Simulation summary

crystal	space group	case	measured	method	remark	formation enthalpy [eV per atom]
ZnGeO3	C2/c	-	-	DFT (PBE)	-	-1.55
tetragonal Pb8SnSiGe2	I4/mmm, #139	-	-	DFT (PBEsol)	doubtful: it includes the strain energy of another functional's geometry	0.19
rhombohedral Cs4Au7Sn2	R-3m, #166	-	-	PET-OMat-S (machine-learned potential)	-	-0.40
tetragonal YNi2Ge2	I4/mmm, #139	-	-	DFT (r2SCAN)	-	-0.72
orthorhombic Sn3SiO8	Immm, #71	-	-	DFT (PBEsol)	-	-1.93
tetragonal YRu2Si2	I4/mmm, #139	-	-	rev-vdW-DF2	doubtful: it includes the strain energy of another functional's geometry	-0.88
ScAlN2	R-3m	-	-	MACE-MPA-0+D3(BJ) (machine-learned potential)	-	-1.71
L10 AuAg	-	-	Ag0.5Au0.5 (alloy, Fm-3m): formation enthalpy -0.95 kcal/mol, or -0.0412 eV/atom (solid solution)	DFT (PBE)	-	-0.07
tetragonal InGa3Te4	I422, #97	-	-	optB86b-vdW	doubtful: it includes the strain energy of another functional's geometry	-0.26
hexagonal La3ScGe3	P-6m2, #187	-	-	DFT (PBE)	-	-0.72
hexagonal TiCo6Si5Ge	P-6m2, #187	-	-	DFT (PBE)	-	-0.42
monoclinic TlBiSSe	C2/m, #12	-	-	DFT (PBE)	-	-0.43
2H-SiGe	-	-	-	DFT (PBE)	doubtful: it includes the strain energy of another functional's geometry	0.05
hexagonal titanium monosulfide (TiS)	P-6m2, #187	-	TiS (P63/mmc): formation enthalpy -63.4 kcal/mol (298 K)	DFT (PBEsol)	-	-1.66
orthorhombic Ag3Sn	-	-	formation enthalpy -18.76 kJ/mol (298.15 K, solid-state EMF at 327-427 K)	DFT (PBEsol)	-	-0.05
SnSi2Ge3	Pmn21	-	-	rev-vdW-DF2	doubtful: it includes the strain energy of another functional's geometry	0.07
monoclinic LuAlGa2O6	Cm, #8	-	-	DFT (PBEsol)	-	-2.56
orthorhombic Sr2Fe4P3Br3	Amm2, #38	-	-	DFT-LDA	doubtful: it includes the strain energy of another functional's geometry	-0.67
3R-tungsten disulfide	-	sheet, 1-layer-thick film	-	DFT-LDA	-	-1.03
orthorhombic strontium stannate	Pnma, #62	-	-	DFT (PBE)	-	-2.22
Hf5CN4	R-3m	-	-	PET-OMAD-S (machine-learned potential)	-	-1.79
monoclinic NbW3S3Se5	Pm, #6	-	-	DFT-LDA	-	-0.81
monoclinic TaPtS3Se	Pm, #6	-	-	PBE+D3(BJ)	-	-0.68
tetragonal CaIn2Si2	P4mm, #99	-	-	PET-OMAD-S (machine-learned potential)	-	0.06